[DFT-PBEsol] Mo₃N₄Nb₃ in No. 99: a = 3.021 Å, unit cell dimension c = 12.48 Å
[PBE0@PBE] MgO₂Zn in No. 156, (112̄0) face, film 6.5 angstroms in thickness: calculated direct band gap = 4.764 eV [measured: MgO2Zn (alloy, P63mc): band gap 4.5 eV (film)]
[GFN1-xTB (tight binding)] NbS₄Ti in No. 187, neutral S vacancy defect (Vac(S)) (next to 3 Ti), 24-atom host supercell (remark: doubtful: it relaxed to a cell whose proportions differ from the given one's by over 8%): density of states within about 0.4 eV of the Fermi energy = 1.021 states/eV per atom
[DFT-PBE] TaNb3P4 in C2: mean interatomic distance between niobium and its 6 nearest neighbouring atoms = 2.544 Å, mean interatomic distance between tantalum and its 6 nearest neighbouring atoms = 2.543 Å
[PBE+D3(BJ)] BiSb5Te9 in Cm, sheet, 1 layer: harmonic mean of the directional hole effective masses = 0.483 m_e
[DFT (LDA)] PtRu₂ in No. 155, Pd dopant on a Ru site (Pd(Ru)) (next to 6 Pt and 6 Ru), sublattice concentration 1/16 (remark: doubtful: it includes the strain energy of another functional's geometry): substitutional energy = 0.51 eV
[MACE-MPA-0 (machine-learned potential)] chalcopyrite AlLiTe₂: V/N = 30.5 Å3/atom
[DFT-PBEsol] epsilon-Cu₃Sn in No. 59, (100) face, film 6.4 angstroms in thickness: workfunction = 4.67 eV